First-principles data

LiC2Se2 (space group C2/m)
functional: DFT-LDA
calculated band gap: 0.00 eV

α-MnMoO4-type CrVO4 (space group C2/m), under an applied pressure of 3 GPa
functional: r²SCAN
magnetic moment: 0.50 μB/atom

VRe7 (space group P4/mmm)
functional: vdW-DF-cx
remark: doubtful: it includes the strain energy of another functional's geometry
formation energy: 0.12 eV/atom

Ga3AlAs3Sb (space group R3m), +2.4% equibiaxial strain in (0001)
functional: N12
volume: 24.8 Å³/atom

LiFeI4 (space group P2/m), ferromagnetic
functional: r²SCAN+rVV10
largest spin moment on one atom: 3.791 μB

LiSr2CuO4 (space group P4/mmm)
functional: MACE-MPA-0 (machine-learned potential)
formation energy: -2.07 eV/atom

C2ZnN2 (space group I-42d)
functional: HSE06+BSE
binding energy of the lowest direct exciton: 2.793 eV
energy of the lowest bright exciton: 4.784 eV
refractive index at 589 nm with excitons: 1.566
measured: C2ZnN2 (Pn-3m): refractive index 1.47 (powder, at 589 nm, grain immersion in white light)

Zn2B2SiO7 (space group P-421m)
functional: GGA-PBEsol
formation energy: -2.20 eV/atom